## Sc3ZnGa2 (11-20) [P-3m1, trigonal]
r2SCAN results
workfunction: 4.0 eV

## SrMgAsF [P4/nmm]
r2SCAN results
bulk modulus K: 53 GPa

## tetragonal tungsten disilicide
r2SCAN results
ΔH_f: -0.3 eV atom⁻¹
measured: formation enthalpy -22.2 kcal/mol (298 K, listed as formation energy)

## Cu2HgGeSe3S [Cm]
r2SCAN+rVV10 results
particle elongation (Gibbs–Wulff construction): 1.01
equilibrium crystal shape (ECS) flatness: 1.16
area fraction of the dominant facet family in the Wulff shape: 24 %
⟨γ⟩_Wulff: 0.54 J/m²
energy of formation of a 5 nm nanocrystal: -0.213 eV atom⁻¹
Wulff crystal sphericity: 0.939

## K2Cu5Te5 (011) [Cmcm, orthorhombic]
r2SCAN results
surface formation energy: 0.2 J/m²

## BaBS3 (10-2) [P21/c, monoclinic]
r2SCAN+rVV10 results
ionization potential (IP): 5.9 eV

## Sc3GaO6 [R-3, rhombohedral]
HSE06 results
calculated direct band gap: 6.38 eV
ρ: 4.40 g/cm3
energy relative to competing phases: 18 meV/atom

## BaPb4Zr2Ti3O15 [Pm, monoclinic]
HSE06 results
ΔH_f: -2.6 eV atom⁻¹

## Cu2CdSiSe4 [Pmn21], (010) surface
r2SCAN+rVV10 results
ionization potential (IP): 5.1 eV

## Ti3Pd2 [P4/mmm, tetragonal]
r2SCAN results
bulk modulus K: 152 GPa

## Zr2Nb2C3 [C2/m, monoclinic]
r2SCAN results
modulus of elasticity in shear: 140 GPa
tensile modulus: 343 GPa

## Ti3C2N [Immm, orthorhombic]
PBEsol results
atomic volume: 10 Å³ per atom

## Sc3Se2S [Immm, orthorhombic]
r2SCAN results
ρ: 4.61 g/cm3
energy relative to competing phases: 45 meV/atom
atomisation energy per atom: 5.25 eV atom⁻¹
total density of states (TDOS) at E_F: 0.50 per eV per atom

## tetrathallium mercury hexaiodide [P4/mnc, tetragonal]
r2SCAN+rVV10 results
ΔH_f: -0.6 eV atom⁻¹

## ZrCuGa2 [P4/mmm, tetragonal]
r2SCAN results
remark: 36% if the elements aren't told apart
area fraction of the dominant facet family in the Wulff shape: 29.3 %

## LiNiCu2 (021) [Cmmm, orthorhombic], slab: large
the study of adsorption in HSE06+D4 (starting from r2SCAN's structures) results
COOH adsorption energy (HSE06+D4): -2.37 eV
HCOO adsorption energy (HSE06+D4): -2.64 eV
HSE06+D4 adsorption energy difference (COOH minus HCOO): 0.277 eV

## Ba3YCr4(PO4)8 [C2, monoclinic], pH: 7
a Pourbaix diagram (r2SCAN+U, with tabulated energies of ions and oxides) results
aqueous decomposition free energy ΔG_pbx at 1.23 V and pH 7: 0.17 eV atom⁻¹
atomic fraction lost to dissolution or gas evolution at pH 7 and 1.23 V (excluding O and H): 50 %
volume of oxygen-bearing solid decomposition products relative to the original volume at 1.23 V and pH 7: 0.6

## Mn2GeSe4 [Pnma, orthorhombic]
r2SCAN+rVV10 results
largest atom-resolved magnetic moment: 4.38 μ_B
μ_0M_s: 0.00 T
min(E_non-FM) − E_FM: -64 meV per magnetic atom

## La3Pd4 (4-3-11) [R-3, rhombohedral]
r2SCAN+rVV10 results
surface formation energy: 1.2 J/m²

## Mg3CdTe4 [P-43m, cubic]
r2SCANh results
net magnetization: 0.0 Bohr magnetons per atom

## BaGd2Te4 [Pnma, orthorhombic]
HSE06 results
calculated direct band gap: 1.46 eV

## SrLa17Sc6O36 (100) [P1, triclinic]
r2SCAN results
surface formation energy: 1.0 J/m²

## Mo5B3 [I4/mcm], interstitial Mg
r2SCAN results
remark: with one B atom pushed out of its site
voltage for inserting one magnesium atom: -2.38 V
lattice volume expansion due to a single magnesium interstitial: 18.3 Å^3

## Cu2ZnSnTeSe3 [Cm, monoclinic]
the study of doping limits (r2SCAN, against HSE06's band edges) results
n-type Fermi-level pinning position below the conduction band edge: 0.19 eV
p-type doping limit above the VBM: -0.09 eV